* BN [Fmm2, no. 42], at 1 GPa: rev-vdW-DF2 lattice constant a 2.512 Å, lattice constant b 6.433 Å, lattice constant c 4.343 Å, density 2.349 g/cm³, mean distance to the nearest neighbour 1.449 Å, shortest distance from B to its first shell of neighbours 1.449 Å; vs experimental value: BN (phase not stated) at ambient pressure: density = 2.25 g/cm³ (ceramic, 0 to 5% porosity)
* Ti2CGe MAX phase [P63/mmc, no. 194]: PBEsol lattice constant a 3.053 Å, lattice constant c 12.88 Å, density 5.759 g/cm³, mean distance to the nearest neighbour 2.258 Å, shortest distance from Ti to its first shell of neighbours 2.104 Å, longest distance from Ti to its first shell of neighbours 2.104 Å; vs experimental value: a = 3.078 Å (powder), density = 5.68 g/cm³ (theoretical density from lattice parameters)
* Nb2AlC MAX phase [P63/mmc, no. 194]: PBEsol lattice constant a 3.091 Å, lattice constant c 13.84 Å, density 6.518 g/cm³, mean distance to the nearest neighbour 2.340 Å, shortest distance from C to its first shell of neighbours 2.169 Å, longest distance from C to its first shell of neighbours 2.169 Å; vs experimental value: a = 3.1, c = 13.8 Å (MAX phase), density = 6.34 g/cm³ (polycrystal)
* cristobalite-type BAsO4, at 5 GPa: PBEsol lattice constant a 4.329 Å, lattice constant c 6.787 Å, density 3.910 g/cm³, mean distance to the nearest neighbour 1.506 Å, shortest distance from As to its first shell of neighbours 1.709 Å, longest distance from As to its first shell of neighbours 1.709 Å; vs experimental value: BAsO4 (I-4) at ambient pressure: a = 4.466, c = 6.814 Å (diffraction), density = 3.64 g/cm³